Computed values

[LAK] lanthanum copper oxysulfide (space group P4/nmm): heat of formation = -2.26 eV per atom
[r2SCAN0] Cu3Mg(OH)6Cl2 (space group P-3m1): heat of formation = -1.32 eV per atom
[BEEF-vdW, with its ensemble's spread] Nb5Ga3 (space group I4/mcm): heat of formation = -0.31 eV per atom; vs expt.: formation enthalpy -212 kJ/mol (powder, high-temperature direct synthesis calorimetry)
[AM05] BaHgSe2 (space group Pmc2_1): heat of formation = -1.17 eV per atom
[RPBE] palladium thiophosphate (space group P-3m1) (remark: it relaxed far from the starting structure): heat of formation = -0.34 eV per atom
[GGA-PBE] hexagonal phosphorus(V) oxide (space group R3c) (remark: it relaxed far from the starting structure): heat of formation = -1.93 eV per atom; vs expt.: formation enthalpy -2.209 eV/atom (hexagonal (H form), 298 K)
[optB88-vdW] A15 Ti3Ir (space group Pm-3n): heat of formation = -0.61 eV per atom
[vdW-DF-cx] B2 IrAl: heat of formation = -0.93 eV per atom; vs expt.: formation enthalpy -185.5 kJ/mol (powder, direct synthesis calorimetry)
[r²SCAN] YGa2 (space group P6/mmm): heat of formation = -0.77 eV per atom; vs expt.: formation enthalpy -204 kJ/mol (give or take 0.024, by direct synthesis calorimetry)
[r²SCAN] Ba2Cu3O4Cl2 (space group I4/mmm): heat of formation = -1.78 eV per atom
[RPBE] Ca5(BO3)3F (space group Cm): heat of formation = -2.85 eV per atom
[revTPSS] AgAsSe2 (space group R-3m): heat of formation = -0.04 eV per atom; vs expt.: AgAsSe2 (phase not stated): formation enthalpy -54.4 kJ/mol (298 K, EMF)
[r²SCAN] SmCrO3 (space group Pnma): heat of formation = -3.18 eV per atom
[LAK] Tl4PbTe3 (space group I4/mcm): heat of formation = -0.42 eV per atom
[revPBE+D3] B20 RuGe: heat of formation = -0.38 eV per atom
[OFR2] delta-hafnium mononitride: heat of formation = -1.86 eV per atom; vs expt.: formation enthalpy -369.4 kJ/mol, or -1.914 eV/atom (NaCl type)